Calculated properties

At the PBE level, tetragonal InAgSi<sub>2</sub>O<sub>6</sub> (space group I-42m) shows a cell volume per atom of 9.5 Å^3/atom. According to PBE, cubic CaGa<sub>5</sub> (space group F-43m) (at 2 GPa) has a cell volume per atom of 19.9 Å^3/atom. At the PBE level, Zn4Se3Te (space group Cm) (+2% uniaxial strain along [010]) shows a cell volume per atom of 25.2 Å^3/atom. At the optB88-vdW level, trigonal SnGeSi (space group P3m1) (+1.2% uniaxial strain along [0001]) shows a cell volume per atom of 27.0 Å^3/atom. According to TPSS, tetragonal ordered In<sub>0.75</sub>Ga<sub>0.25</sub>Se (space group I-42m) (+1.5% uniaxial strain along [001]) has a cell volume per atom of 26.8 Å^3/atom. According to PET-OMAD-S (machine-learned potential), tetragonal ordered Ge<sub>0.25</sub>Si<sub>0.75</sub> (space group P-4m2) (+3.6% biaxial strain in the (100) plane) has a cell volume per atom of 21.7 Å^3/atom. According to PBEsol, tetragonal ordered Sn<sub>0.25</sub>Si<sub>0.25</sub>Ge<sub>0.5</sub> (space group P-4m2) has a cell volume per atom of 24.6 Å^3/atom. At the r2SCAN level, ZnTe (space group F-43m) shows a cell volume per atom of 28.3 Å^3/atom. When ZnTe (F-43m) is measured, the volume is 28.22 Å³/atom (diffraction).